Calculated properties

1. FeBiI in Pmn21: PBEsol lattice constant a 3.734 Å, lattice constant b 5.839 Å, lattice constant c 6.521 Å, density 9.150 g/cm³, mean distance to the nearest neighbour 2.615 Å
2. rhombohedral Sb in R-3m, +2.4% biaxial strain in the (0001) plane: PET-OMat-S (machine-learned potential) energy relative to the unstrained cell 9.359 meV/atom, mean in-plane stress, positive in tension 1.922 GPa
3. orthorhombic ordered Co2Hf0.5Ti0.5Ge2 in Cmmm: MACE-MPA-0 (machine-learned potential) bulk modulus 176 GPa
4. Ba2LaRuO6 in R-3, at 10 GPa: PBE0@PBE theoretical band gap 2.8 eV
5. orthorhombic FeNiBi2O8 in Imm2: PBE+U net magnetic moment 0.5 μB per atom
6. cubic ordered Ba0.5Sr0.5HfO3 in Fm-3m: SCAN (remark: doubtful) hole mass (harmonic mean over directions) 1.259 m_e
7. Co7PtPd6 in P4/mmm, at 12 GPa: PBEsol density of states within about 0.4 eV of the Fermi level 1.170 states/eV per atom, spin polarisation near the Fermi level -67.44 %, largest spin moment on one atom 1.811 μB
8. Ga2BSbAs2 in P3m1: PET-OMAD-S (machine-learned potential) shear modulus (Hill average) 43.64 GPa, Young's modulus (Hill average) 109.3 GPa, elastic constant C11 138.2 GPa, elastic constant C12 42.42 GPa, elastic constant C13 36.14 GPa, elastic constant C33 156.3 GPa
9. hexagonal GeZnSSe in P-6m2: LDA volume 25 Å³ per atom
10. orthorhombic BaHfTi2O7 in Imma, under 4 GPa: r²SCAN lattice constant a 6.852 Å, lattice constant b 7.345 Å, lattice constant c 10.54 Å, density 6.557 g/cm³, mean distance to the nearest neighbour 2.004 Å, shortest distance from Ti to its first shell of neighbours 1.814 Å
11. L11 PtCu in R-3m: WC density of states within about 0.2 eV of the Fermi level 0.444 states/eV per atom, mean Fermi velocity 7.144 10⁵ m/s
12. orthorhombic ordered Hf0.25Zr0.25Ti0.5Se2 in Pmm2: r²SCAN theoretical band gap 0.0 eV
13. rhombohedral Li2Pd3SSe8 in R-3m: PBE formation energy -0.3 eV per atom
14. tetragonal Sr2RuPbO6 in P4/mmm: PBEsol density of states within about 0.2 eV of the Fermi level 0.304 states/eV per atom, spin polarisation near the Fermi level -73.50 %
15. In3Cu5O4 in Cm, at 1.5 GPa: SCAN (remark: doubtful) density of states within about 0.4 eV of the Fermi level 0.187 states/eV per atom
16. orthorhombic Ta2NbCN2 in Amm2: LDA volume 11 Å³ per atom
17. trigonal HfZrTiN3 in P3m1, under uniaxial strain of +2% in the [0001] direction: PET-MAD-S 1.6 (machine-learned potential) volume 11 Å³ per atom
18. tetragonal ordered PbHf0.5Zr0.5O3 in P4mm, under biaxial strain of +1% in the (100) plane: PET-OMat-S (machine-learned potential) energy relative to the unstrained cell 2.046 meV/atom, mean in-plane stress, positive in tension 2.151 GPa
19. orthorhombic ordered Hf0.25Zr0.25Ti0.5O2 in C222, under uniaxial strain of -2% in the [010] direction: PBEsol volume 13 Å³ per atom
20. α-BiB3O6 in C2: HSE06 theoretical band gap 5.3 eV [experiment: band gap 4.55 eV (single crystal)]
21. orthorhombic ordered Ga0.75Al0.25N in Amm2, [010] axis strained by +2%, remaining dimensions unchanged: HSE06@PBE theoretical band gap 3.3 eV [experiment: Ga0.75Al0.25N (alloy): optical gap 4.2 eV (film, nanostructure, 10 K, approximate absorption edge, waveguide layer in GaN quantum dot heterostructure, photoluminescence excitation)]
22. Ta5NbN6 in Cm, +1% biaxial strain in the (010) plane: r²SCAN lattice constant a 10.53 Å, lattice constant b 5.797 Å, lattice constant c 5.267 Å, density 12.90 g/cm³, mean distance to the nearest neighbour 2.095 Å, shortest distance from Ta to its first shell of neighbours 2.054 Å
23. tetragonal ScSbGe2Te2 in P4mm, under biaxial strain of +0.5% in the (001) plane: PET-MAD-S 1.6 (machine-learned potential) volume 24 Å³ per atom
24. orthorhombic PbSnO3 in Amm2, under biaxial strain of +2.25% in the (010) plane, other dimensions fixed: LDA energy relative to the unstrained cell 12.39 meV/atom, mean in-plane stress, positive in tension 6.228 GPa